intermetallic Au$_3$Pd (P6$_3$/mmc) was studied in vdW-DF3-opt1, where its volume equals 16.6 Å³ per atom.
intermetallic SrAl (I4/mmm) was studied in PET-OMAD-S (machine-learned potential), where its volume equals 29.2 Å³ per atom.
2H-CuAlO$_2$ was studied in PET-MAD-S 1.6 (machine-learned potential), where its volume equals 9.9 Å³ per atom. Experiment gives it a volume of 9.99 Å³/atom (diffraction).
Within r²SCAN, intermetallic Co$_4$GaAl$_2$Sn (Pmmm) is found to have a volume of 12.4 Å³ per atom.
intermetallic NiTiAl$_2$ (P3m1) was studied in r²SCAN, where its volume equals 14.5 Å³ per atom.
Al1 B2 N3 (I-4m2) (+2.25% biaxial strain parallel to (110)) was studied in LAK, where its volume equals 7.6 Å³ per atom.
Within DFT-LDA, intermetallic Au$_4$Mg$_3$In$_5$ (P-43m) is found to have a volume of 21.7 Å³ per atom.
Within SCAN+rVV10, MoSe2 (P63mc) is found to have a volume of 20.2 Å³ per atom.
PtAu2Zn3 (P4/mmm) was studied in SG4, where its volume equals 14.9 Å³ per atom.
ordered SnS$_{0.25}$Te$_{0.75}$ (R-3m) (uniaxial strain ∥ [11-20]: +2%) was studied in r2SCAN+SOC, where its volume equals 30.3 Å³ per atom.
Within MS0, PtCdAg2 (P4mm) is found to have a volume of 16.8 Å³ per atom.
PtZn3 (P63/mmc) was studied in HSE, where its volume equals 14.3 Å³ per atom.
intermetallic W$_2$CuNi (P4/mmm) was studied in GGA-PBEsol, where its volume equals 13.2 Å³ per atom.
Within GGA-PBEsol, In2Al3As2Sb3 (R3m) (-4.5% biaxial strain in the (0001) plane) is found to have a volume of 26.9 Å³ per atom.
Within r2SCAN+D3(BJ), N (Immm) (at a pressure of 6 GPa) is found to have a volume of 13.2 Å³ per atom.
GaAl3P3Sb (Cm) (at 4 GPa) was studied in DFT-LDA, where its volume equals 20.8 Å³ per atom.
Within MACE-MPA-0 (machine-learned potential), Mo3C2 (R-3c) is found to have a volume of 11.6 Å³ per atom.
Within WC, ordered Mg$_{0.5}$Zn$_{0.5}$O (P-6m2) is found to have a volume of 11.2 Å³ per atom.
Ti2ZnAl (P4/mmm) was studied in HSE, where its volume equals 15.7 Å³ per atom.
ordered Ge$_{0.5}$Si$_{0.5}$O$_2$ (I-4) was studied in HSE, where its volume equals 15.8 Å³ per atom.
Within GGA-PBEsol, Al1 Ca1 O6 Sr1 Ta1 (F-43m) is found to have a volume of 11.5 Å³ per atom.
Au$_2$Cu$_2$SnSb (gold copper tin antimonide) (I4mm) was studied in HSE, where its volume equals 18.5 Å³ per atom.
Within PET-OMat-S (machine-learned potential), Cu4SnGeS6 (Cm) (+2% biaxial strain in the (100) plane) is found to have a volume of 20.1 Å³ per atom.
Within GGA-PBEsol, RbAcTe2 (P63/mmc) is found to have a volume of 42.1 Å³ per atom.
AgO (silver oxide) (P4$_2$/mmc) was studied in BLYP, where its volume equals 16.0 Å³ per atom. In experiments on AgO (C2/c), the volume is 13.33 Å³/atom (diffraction).
Within r²SCAN, SrNi$_2$As$_2$ (strontium nickel arsenide) (I4/mmm) is found to have a volume of 18.2 Å³ per atom.
Within MACE-MPA-0 (machine-learned potential), intermetallic TaRhRu$_2$ (I-4m2) is found to have a volume of 14.9 Å³ per atom.
Cd5 Mg1 S2 Te4 (P3m1) (at a pressure of 1.5 GPa) was studied in PET-OMAD-S (machine-learned potential), where its volume equals 29.7 Å³ per atom.
Br1 Cl3 K1 Pd1 Tl1 (Pm) was studied in PET-OMat-S (machine-learned potential), where its volume equals 33.0 Å³ per atom.
Within DFT-LDA, Ge1 I6 Sc1 Tl1 (P312) is found to have a volume of 37.2 Å³ per atom.
Ga$_5$AlAs$_6$ (gallium aluminum arsenide) (C222) was studied in HSE, where its volume equals 22.9 Å³ per atom.
Within r²SCAN, Ag2 Ge1 Hg1 S2 Te2 (Fmm2) is found to have a volume of 27.7 Å³ per atom.